According to PBEsol, Zr₆PdPb₂ [P6̄2m] has an atomic volume of 21.9 Å³ per atom.
At the r²SCAN level, GeAs₂ [Pnma] shows an atomic volume of 23.8 Å³ per atom.
According to r²SCAN, TiRh7 [Fm-3m] has an atomic volume of 13.8 Å³ per atom.
At the r²SCAN level, AlGe₂Si₅ [P4̄m2] (no spin) shows an atomic volume of 21.3 Å³ per atom.
According to r²SCAN+rVV10, Rb₃NbTe₄ [P4̄2₁c] has an atomic volume of 42.1 Å³ per atom.
According to r²SCAN, YTiTaO₆ [P2₁/c] has an atomic volume of 11.7 Å³ per atom.
According to r²SCAN, Ba₁₅Be₄O₁₂Te₇ [R3̄m] has an atomic volume of 28.8 Å³ per atom.
At the PBEsol level, W₃O₆(BO₃)₂ [P1] shows an atomic volume of 14.6 Å³ per atom.
According to r²SCAN, IrPS [Pca2₁] has an atomic volume of 15.2 Å³ per atom.
Measurements on MnF2 (P42/mnm) find a volume of 13.11 Å³/atom (diffraction). According to r²SCAN, MnF2 [Fm-3m] has an atomic volume of 11.5 Å³ per atom.
At the HSE06 level, CuAlTeSe [Pmm2] shows an atomic volume of 24.6 Å³ per atom.
According to r²SCAN+rVV10, Zn₃SiAs₂Te₂ [C2] has an atomic volume of 24.6 Å³ per atom.